Simulation summary

DFT-r2SCAN predicts that BiAl(BO3)2 [C2] has a lattice thermal conductivity κ<sub>a</sub> at 300 K from r2SCAN BTE calculations of 3.34 W/m·K, a lattice thermal conductivity along the b axis at 300 K (BTE, r2SCAN) of 1.23 W/m·K, a κ<sub>ph</sub> ∥ c (300 K, BTE, r2SCAN) of 2.47 W/m·K, a cutoff MFP giving half of the total lattice thermal conductivity at 300 K by the BTE with the r2SCAN meta-GGA of 15.7 nm, an isotopically pure average lattice thermal conductivity at 300 K (r2SCAN, BTE) of 2.13 W/m·K and a four-phonon scattering fraction for heat-carrying modes at 300 K from the Boltzmann transport equation with r2SCAN of 37.0 %. Boltzmann equation in r²SCAN gives InAlP2 [P-4m2] an off-diagonal fraction κ<sub>OD</sub>/κ<sub>L</sub> at 300 K (BTE, r2SCAN) of 0.13 %, a ratio of κ<sub>L</sub> in the most conductive direction to that in the least conductive at 300 K (Boltzmann transport, r²SCAN) of 1.48, a minimum over directions of the lattice thermal conductivity κ<sub>l</sub> at 300 K from r2SCAN Boltzmann transport of 28.47 W/m·K, an average phonon linewidth-to-frequency ratio at 300 K from the Boltzmann transport equation with r2SCAN of 0.54 % and a κ<sub>l</sub>,avg at T = 300 K (r²SCAN) of 37.5 W/m·K. DFT-r2SCAN gives the (211) face of cubic Mn<sub>2</sub>Sc<sub>2</sub>O<sub>7</sub> [Fd-3m] (remark: may be polar) a γ<sub>surf</sub> of 1.86 J/m^2. PBEsol, with the gap widened to HSE06's gives Cd4BeTe5 [I-4] an ε<sub>∞</sub> (scissor-corrected to the HSE06 gap) of 7.2 and a static dielectric constant ε<sub>0</sub> with a scissor correction to the HSE06 gap of 10.3. DFT-r2SCAN gives Cu2In2SeS3 [C2] a modulus of elasticity in shear of 26 GPa and an E-modulus of 70 GPa. DFT-r2SCAN predicts that the (01-15) face of alpha-gallia has a γ<sub>surf</sub> of 1.56 J/m^2. DFT-r2SCAN gives rhombohedral CuGePS [R3m] a ρ of 4.42 g/cm³, an energy above the convex hull of competing phases of -13 meV per atom and a cohesive energy of the solid of 3.82 eV/atom. DFT-r2SCAN predicts that orthorhombic LaNi<sub>2</sub>Al<sub>3</sub> [Cmcm] has an electron–phonon coupling constant times mean square phonon energy (r2SCAN, including any spin–orbit correction) of 125 meV², an Allen-Dynes logarithmic average frequency ω<sub>ln</sub> (r2SCAN, any SOC correction included) of 17.7 meV and a superconducting thermodynamic critical field B<sub>c</sub> at T = 0 K of 0 mT. r²SCAN+U gives monoclinic zinc tungsten oxide [P2/c] a four-phonon contribution to the total scattering rate of heat-carrying phonons at 300 K (BTE, r2SCAN+U) of 7.4 %. PBEsol, with HSE06's band energies predicts that NaCd2InTe4 [I-42m] has an electron mobility weighted by the density-of-states effective mass to the power 3/2 of 34 cm²/Vs and an electron mobility along the c axis of a tetragonal, trigonal or hexagonal crystal of 660 cm²/Vs. Boltzmann equation in r²SCAN gives tetragonal Zn<sub>5</sub>In<sub>2</sub>Te<sub>8</sub> [I-4m2] an off-diagonal fraction κ<sub>OD</sub>/κ<sub>L</sub> at 300 K (BTE, r2SCAN) of 2.11 %, a ratio of κ<sub>L</sub> in the most conductive direction to that in the least conductive at 300 K (Boltzmann transport, r²SCAN) of 1.02, a minimum over directions of the lattice thermal conductivity κ<sub>l</sub> at 300 K from r2SCAN Boltzmann transport of 4.14 W/m·K, an average phonon linewidth-to-frequency ratio at 300 K from the Boltzmann transport equation with r2SCAN of 1.29 %, an average κ<sub>L</sub> at 300 K (BTE, r2SCAN) of 4.20 W/m·K and an average lattice thermal conductivity at 300 K for a grain size of 20 nm (r2SCAN) of 1.25 W/m·K. DFT-r2SCAN predicts that zinc-blende magnesium telluride has a bulk modulus of 37 GPa. DFT-r2SCAN predicts that monoclinic Ga<sub>3</sub>SiCN<sub>3</sub> [Pm] has a lattice thermal conductivity κ<sub>a</sub> at 300 K from r2SCAN BTE calculations of 121.89 W/m·K, a lattice thermal conductivity along the b axis at 300 K (BTE, r2SCAN) of 152.93 W/m·K, a κ<sub>ph</sub> ∥ c (300 K, BTE, r2SCAN) of 125.49 W/m·K, a cutoff MFP giving half of the total lattice thermal conductivity at 300 K by the BTE with the r2SCAN meta-GGA of 809.2 nm, an isotopically pure average lattice thermal conductivity at 300 K (r2SCAN, BTE) of 143.00 W/m·K and a four-phonon scattering fraction for heat-carrying modes at 300 K from the Boltzmann transport equation with r2SCAN of 3.0 %. DD-RSH-CAM with spin-orbit coupling predicts that monoclinic Pb<sub>2</sub>B<sub>2</sub>O<sub>5</sub> [P2<sub>1</sub>/c] has a calculated smallest vertical gap relative to the band gap E<sub>g</sub>, both from DD-RSH-CAM of 0.05 eV. DD-RSH-CAM with spin-orbit coupling gives Sr-åkermanite (Sr2MgSi2O7) [P-421m] a calculated VBM–CBM gap of 8.72 eV. In experiments on Sr2MgSi2O7 (P-421m), the optical gap is 7.0 eV (roughly, between 10 K and room temperature, from the excitation spectra of Eu²⁺). r²SCAN+U gives orthorhombic CaMnSnO<sub>4</sub> [Imma] a calculated Kane energy E<sub>P</sub> of the lowest direct interband transition of 0.00 eV, a calculated optical absorption edge minus bandgap of 2.49 eV, a birefringence Δn at 589 nm of 0.037 and a 589 nm refractive index of 1.99.